First-principles data

aluminum niobium oxide (AlNbO₃) (Pca2₁) (temperature: 300) was studied in Boltzmann equation in PET-MAD, on a structure that the potential relaxed and DFT didn't, where its relative weight of the Wigner coherence term in κ_lat at room temperature (BTE with an ML interatomic potential) equals 1.18 %, its relative contribution of four-phonon processes to the scattering of heat-carrying modes at room temperature, from the Boltzmann transport equation with a machine-learned potential equals 1.9 %, its mean free path above which phonons carry half of the heat at room temperature (Boltzmann transport, machine-learned potential) equals 63.5 nm, its a-axis lattice thermal conductivity at room temperature (BTE, machine-learned potential) equals 42.60 W/(m·K), its lattice thermal conductivity along the b axis at room temperature from the Boltzmann transport equation with a machine-learning potential equals 7.31 W/(m·K) and its MLIP-based BTE lattice thermal conductivity along c at room temperature equals 52.62 W/(m·K). zinc germanium phosphide (ZnGeP₂) (P4̄m2) (temperature: 300, grain: 20) was studied in Boltzmann equation in PET-MAD, on a structure that the potential relaxed and DFT didn't, where its relative weight of the Wigner coherence term in κ_lat at room temperature (BTE with an ML interatomic potential) equals 0.00 %, its relative contribution of four-phonon processes to the scattering of heat-carrying modes at room temperature, from the Boltzmann transport equation with a machine-learned potential equals 11.0 %, its mean free path above which phonons carry half of the heat at room temperature (Boltzmann transport, machine-learned potential) equals 468.0 nm, its a-axis lattice thermal conductivity at room temperature (BTE, machine-learned potential) equals 52.00 W/(m·K), its lattice thermal conductivity along the b axis at room temperature from the Boltzmann transport equation with a machine-learning potential equals 52.00 W/(m·K) and its MLIP-based BTE lattice thermal conductivity along c at room temperature equals 47.03 W/(m·K). In experiments on ZnGeP2 (I-42d), the thermal conductivity is 35 W/(m K) (single crystal, in the basal plane) and the thermal conductivity is 36 W/(m K) (along c, 300 K). lithium silver indium telluride (LiAgIn₂Te₄) (I4̄) (temperature: 300) was studied in Boltzmann equation in PET-MAD, on a structure that the potential relaxed and DFT didn't, where its relative weight of the Wigner coherence term in κ_lat at room temperature (BTE with an ML interatomic potential) equals 1.86 %, its relative contribution of four-phonon processes to the scattering of heat-carrying modes at room temperature, from the Boltzmann transport equation with a machine-learned potential equals 28.4 %, its mean free path above which phonons carry half of the heat at room temperature (Boltzmann transport, machine-learned potential) equals 107.5 nm, its a-axis lattice thermal conductivity at room temperature (BTE, machine-learned potential) equals 2.76 W/(m·K), its lattice thermal conductivity along the b axis at room temperature from the Boltzmann transport equation with a machine-learning potential equals 2.76 W/(m·K) and its MLIP-based BTE lattice thermal conductivity along c at room temperature equals 2.71 W/(m·K). Within Boltzmann equation in PET-MAD, on a structure that the potential relaxed and DFT didn't, silver beryllium tin telluride (Ag₂BeSnTe₄) (I4̄2m) (temperature: 300) is found to have a relative weight of the Wigner coherence term in κ_lat at room temperature (BTE with an ML interatomic potential) of 2.05 %, a relative contribution of four-phonon processes to the scattering of heat-carrying modes at room temperature, from the Boltzmann transport equation with a machine-learned potential of 19.6 %, a mean free path above which phonons carry half of the heat at room temperature (Boltzmann transport, machine-learned potential) of 86.2 nm, an a-axis lattice thermal conductivity at room temperature (BTE, machine-learned potential) of 3.19 W/(m·K), a lattice thermal conductivity along the b axis at room temperature from the Boltzmann transport equation with a machine-learning potential of 3.19 W/(m·K) and a MLIP-based BTE lattice thermal conductivity along c at room temperature of 2.73 W/(m·K). Within Boltzmann equation in PET-MAD, on a structure that the potential relaxed and DFT didn't, AgAl₃Sb₂Te₂ (P4̄m2) (temperature: 300) is found to have a relative weight of the Wigner coherence term in κ_lat at room temperature (BTE with an ML interatomic potential) of 1.10 %, a relative contribution of four-phonon processes to the scattering of heat-carrying modes at room temperature, from the Boltzmann transport equation with a machine-learned potential of 19.7 %, a mean free path above which phonons carry half of the heat at room temperature (Boltzmann transport, machine-learned potential) of 42.2 nm, an a-axis lattice thermal conductivity at room temperature (BTE, machine-learned potential) of 5.68 W/(m·K), a lattice thermal conductivity along the b axis at room temperature from the Boltzmann transport equation with a machine-learning potential of 5.68 W/(m·K) and a MLIP-based BTE lattice thermal conductivity along c at room temperature of 2.74 W/(m·K). Zn₂AuInSn₂Te₈ (P4̄) (temperature: 300) was studied in Boltzmann equation in PET-MAD, on a structure that the potential relaxed and DFT didn't, where its relative weight of the Wigner coherence term in κ_lat at room temperature (BTE with an ML interatomic potential) equals 27.30 %, its relative contribution of four-phonon processes to the scattering of heat-carrying modes at room temperature, from the Boltzmann transport equation with a machine-learned potential equals 15.2 %, its mean free path above which phonons carry half of the heat at room temperature (Boltzmann transport, machine-learned potential) equals 4.9 nm, its a-axis lattice thermal conductivity at room temperature (BTE, machine-learned potential) equals 0.37 W/(m·K), its lattice thermal conductivity along the b axis at room temperature from the Boltzmann transport equation with a machine-learning potential equals 0.37 W/(m·K) and its MLIP-based BTE lattice thermal conductivity along c at room temperature equals 0.42 W/(m·K). Within Boltzmann equation in PET-MAD, on a structure that the potential relaxed and DFT didn't, PtGe3O8 (Cmmm) (temperature: 300) is found to have a relative weight of the Wigner coherence term in κ_lat at room temperature (BTE with an ML interatomic potential) of 0.99 %, a relative contribution of four-phonon processes to the scattering of heat-carrying modes at room temperature, from the Boltzmann transport equation with a machine-learned potential of 3.9 %, a mean free path above which phonons carry half of the heat at room temperature (Boltzmann transport, machine-learned potential) of 72.8 nm, an a-axis lattice thermal conductivity at room temperature (BTE, machine-learned potential) of 26.22 W/(m·K), a lattice thermal conductivity along the b axis at room temperature from the Boltzmann transport equation with a machine-learning potential of 27.98 W/(m·K) and a MLIP-based BTE lattice thermal conductivity along c at room temperature of 44.67 W/(m·K). Ag2GaAlTe4 (I-42m) (temperature: 300) was studied in Boltzmann equation in PET-MAD, on a structure that the potential relaxed and DFT didn't, where its relative weight of the Wigner coherence term in κ_lat at room temperature (BTE with an ML interatomic potential) equals 2.77 %, its relative contribution of four-phonon processes to the scattering of heat-carrying modes at room temperature, from the Boltzmann transport equation with a machine-learned potential equals 20.6 %, its mean free path above which phonons carry half of the heat at room temperature (Boltzmann transport, machine-learned potential) equals 59.2 nm, its a-axis lattice thermal conductivity at room temperature (BTE, machine-learned potential) equals 3.18 W/(m·K), its lattice thermal conductivity along the b axis at room temperature from the Boltzmann transport equation with a machine-learning potential equals 3.18 W/(m·K) and its MLIP-based BTE lattice thermal conductivity along c at room temperature equals 2.42 W/(m·K). Mg₃CdPo₄ (P4̄3m) (temperature: 300) was studied in Boltzmann equation in PET-MAD, on a structure that the potential relaxed and DFT didn't, where its relative weight of the Wigner coherence term in κ_lat at room temperature (BTE with an ML interatomic potential) equals 1.59 %, its relative contribution of four-phonon processes to the scattering of heat-carrying modes at room temperature, from the Boltzmann transport equation with a machine-learned potential equals 19.9 %, its mean free path above which phonons carry half of the heat at room temperature (Boltzmann transport, machine-learned potential) equals 267.5 nm, its a-axis lattice thermal conductivity at room temperature (BTE, machine-learned potential) equals 6.32 W/(m·K), its lattice thermal conductivity along the b axis at room temperature from the Boltzmann transport equation with a machine-learning potential equals 6.32 W/(m·K) and its MLIP-based BTE lattice thermal conductivity along c at room temperature equals 6.32 W/(m·K). zinc gallate (ZnGa₂O₄) (Fd3̄m) (temperature: 300) was studied in Boltzmann equation in PET-MAD, on a structure that the potential relaxed and DFT didn't, where its relative weight of the Wigner coherence term in κ_lat at room temperature (BTE with an ML interatomic potential) equals 3.68 %, its relative contribution of four-phonon processes to the scattering of heat-carrying modes at room temperature, from the Boltzmann transport equation with a machine-learned potential equals 3.6 %, its mean free path above which phonons carry half of the heat at room temperature (Boltzmann transport, machine-learned potential) equals 111.3 nm, its a-axis lattice thermal conductivity at room temperature (BTE, machine-learned potential) equals 21.17 W/(m·K), its lattice thermal conductivity along the b axis at room temperature from the Boltzmann transport equation with a machine-learning potential equals 21.17 W/(m·K) and its MLIP-based BTE lattice thermal conductivity along c at room temperature equals 21.17 W/(m·K). As measured, it has a thermal conductivity of 22.9 W/(m K) (single crystal, 295 K, 2-omega method) and a thermal conductivity of 22.1 W/(m K) (spinel, single crystal, 298 K). LuHfZr₄GeTaO₁₆ (P222₁) (temperature: 300) was studied in Boltzmann equation in PET-MAD, on a structure that the potential relaxed and DFT didn't, where its relative weight of the Wigner coherence term in κ_lat at room temperature (BTE with an ML interatomic potential) equals 34.56 %, its relative contribution of four-phonon processes to the scattering of heat-carrying modes at room temperature, from the Boltzmann transport equation with a machine-learned potential equals 6.6 %, its mean free path above which phonons carry half of the heat at room temperature (Boltzmann transport, machine-learned potential) equals 6.7 nm, its a-axis lattice thermal conductivity at room temperature (BTE, machine-learned potential) equals 2.62 W/(m·K), its lattice thermal conductivity along the b axis at room temperature from the Boltzmann transport equation with a machine-learning potential equals 1.46 W/(m·K) and its MLIP-based BTE lattice thermal conductivity along c at room temperature equals 1.94 W/(m·K). MgCdMo3O8 (P63mc) (temperature: 300) was studied in Boltzmann equation in PET-MAD, on a structure that the potential relaxed and DFT didn't, where its relative weight of the Wigner coherence term in κ_lat at room temperature (BTE with an ML interatomic potential) equals 4.00 %, its relative contribution of four-phonon processes to the scattering of heat-carrying modes at room temperature, from the Boltzmann transport equation with a machine-learned potential equals 4.0 %, its mean free path above which phonons carry half of the heat at room temperature (Boltzmann transport, machine-learned potential) equals 36.1 nm, its a-axis lattice thermal conductivity at room temperature (BTE, machine-learned potential) equals 8.25 W/(m·K), its lattice thermal conductivity along the b axis at room temperature from the Boltzmann transport equation with a machine-learning potential equals 8.25 W/(m·K) and its MLIP-based BTE lattice thermal conductivity along c at room temperature equals 3.78 W/(m·K). LuVIr2SbAs (P-4m2) (temperature: 300) was studied in Boltzmann equation in PET-MAD, on a structure that the potential relaxed and DFT didn't, where its relative weight of the Wigner coherence term in κ_lat at room temperature (BTE with an ML interatomic potential) equals 1.54 %, its relative contribution of four-phonon processes to the scattering of heat-carrying modes at room temperature, from the Boltzmann transport equation with a machine-learned potential equals 4.2 %, its mean free path above which phonons carry half of the heat at room temperature (Boltzmann transport, machine-learned potential) equals 44.8 nm, its a-axis lattice thermal conductivity at room temperature (BTE, machine-learned potential) equals 5.60 W/(m·K), its lattice thermal conductivity along the b axis at room temperature from the Boltzmann transport equation with a machine-learning potential equals 5.60 W/(m·K) and its MLIP-based BTE lattice thermal conductivity along c at room temperature equals 4.59 W/(m·K). Within Boltzmann equation in PET-MAD, on a structure that the potential relaxed and DFT didn't, bismuth scandium sulfide (BiScS₃) (Pnma) (temperature: 300) is found to have a relative weight of the Wigner coherence term in κ_lat at room temperature (BTE with an ML interatomic potential) of 7.61 %, a relative contribution of four-phonon processes to the scattering of heat-carrying modes at room temperature, from the Boltzmann transport equation with a machine-learned potential of 6.9 %, a mean free path above which phonons carry half of the heat at room temperature (Boltzmann transport, machine-learned potential) of 24.2 nm, an a-axis lattice thermal conductivity at room temperature (BTE, machine-learned potential) of 2.28 W/(m·K), a lattice thermal conductivity along the b axis at room temperature from the Boltzmann transport equation with a machine-learning potential of 4.94 W/(m·K) and a MLIP-based BTE lattice thermal conductivity along c at room temperature of 0.95 W/(m·K). Within Boltzmann equation in PET-MAD, on a structure that the potential relaxed and DFT didn't, GaIrSe3 (Pnma) (temperature: 300) is found to have a relative weight of the Wigner coherence term in κ_lat at room temperature (BTE with an ML interatomic potential) of 0.58 %, a relative contribution of four-phonon processes to the scattering of heat-carrying modes at room temperature, from the Boltzmann transport equation with a machine-learned potential of 5.2 %, a mean free path above which phonons carry half of the heat at room temperature (Boltzmann transport, machine-learned potential) of 86.4 nm, an a-axis lattice thermal conductivity at room temperature (BTE, machine-learned potential) of 5.88 W/(m·K), a lattice thermal conductivity along the b axis at room temperature from the Boltzmann transport equation with a machine-learning potential of 23.26 W/(m·K) and a MLIP-based BTE lattice thermal conductivity along c at room temperature of 5.34 W/(m·K). Within Boltzmann equation in PET-MAD, on a structure that the potential relaxed and DFT didn't, ZnBeTe2 (P-4m2) (temperature: 300) is found to have a relative weight of the Wigner coherence term in κ_lat at room temperature (BTE with an ML interatomic potential) of 0.00 %, a relative contribution of four-phonon processes to the scattering of heat-carrying modes at room temperature, from the Boltzmann transport equation with a machine-learned potential of 12.0 %, a mean free path above which phonons carry half of the heat at room temperature (Boltzmann transport, machine-learned potential) of 159.2 nm, an a-axis lattice thermal conductivity at room temperature (BTE, machine-learned potential) of 23.62 W/(m·K), a lattice thermal conductivity along the b axis at room temperature from the Boltzmann transport equation with a machine-learning potential of 23.62 W/(m·K) and a MLIP-based BTE lattice thermal conductivity along c at room temperature of 20.88 W/(m·K).